r2SCAN+rVV10 run on K2CuVSe4 (Fddd) finished: volume = 26.7 Å³/atom [lab value: volume = 27.39 Å³/atom (293 K, diffraction)]
r2SCAN+U run on tetragonal Sr₅Co₂Fe₂O₁₁ (I4/mmm, No. 139) finished: magnetic moment = 0.00 μB/atom
r2SCAN+rVV10 run on monoclinic Li₂Ti₂WOF₁₄ (Cc, No. 9) finished: calculated band gap = 3.44 eV
r²SCAN run on orthorhombic Mn₃Fe₂B₂ (Amm2, No. 38) (remark: the magnetic order is undecided) finished: magnetic moment = 0.00 μB/atom
r²SCAN run on monoclinic Cs₂Al₂Sn₃O₁₀ (C2/m, No. 12) finished: shear modulus = 59 GPa, Young's modulus = 154 GPa
r2SCAN+U+rVV10 run on monoclinic Be₂MnF₆ (C2/c, No. 15) finished: density = 2.96 g/cm³, energy above competing phases = 67 meV/atom
r²SCAN run on MnNiAs (P63mc) finished: largest atomic moment = 3.86 μB, magnetisation = 1.09 T, size of the spin polarisation at Fermi level = 74 %, lead of parallel spins over the best other order = 84 meV per magnetic atom
r2SCAN+U fit to orders, mean field run on orthorhombic MnO (Pmmn, No. 59), transition: Néel finished: mean-field Néel temperature by the fit to orders = 404 K